Simulation summary

## zirconium titanium molybdenum nitride Zr3Ti11MoN15 (Cm)
LDA results
DOS near E_F (about ±0.4 eV): 0.408 states/eV per atom

## intermetallic Ti3Ag (P63/mmc), (0001) surface plane, 9.6 Å thick film
EAM (force field) results
γ_surf: 1.21 J m⁻²

## tantalum niobium nitride TaNbN2 (P-3m1), (10-10) surface plane, 5.1 Å thick film
PBE results
work function Φ: 4.29 eV

## ellisite (Tl3AsS3)
PBEsol results
V/N: 25.7 Å^3/atom
measured: volume 26.41 Å³/atom (diffraction)

## Cd3Se2Te (P3m1), (11-20) surface plane, 4.5 Å thick film
PBE results
ionization energy: 5.64 eV

## intermetallic Ag2In3 (P-3m1), (10-10) surface plane, 4.1 Å thick film
vdW-DF-cx results
work function Φ: 3.78 eV

## intermetallic RuIr (R-3m)
PBEsol results
DOS near E_F (about ±0.4 eV): 0.903 states/eV per atom

## cubic Hf3N4, Ge substituting for N (Ge_N), 1 out of 16
PBEsol results
calculated max. energy gap near E_F: 0.285 eV
calculated E_LUMO − E_HOMO: 0.000 eV
measured: undoped Hf3N4 (cubic (c-Hf3N4), I-43d): band gap 1.8 eV